Calculations on Ti12Fe3Co in #12 with PBEsol yield an energy of formation of -0.2 eV/atom.

Calculations on a Cr(S) center (site 3 of 3) in TiS3 (titanium trisulfide) in #11 (sublattice concentration 1/24) with HSE06 yield a calculated widest gap near the Fermi level of 0.859 eV, a calculated gap between filled and empty levels of 0.859 eV, a net spin moment of the cell of 4 μB and a largest spin moment on one atom of 3.236 μB. Experiment gives undoped TiS3 (P21/m) a band gap of 1.0 eV.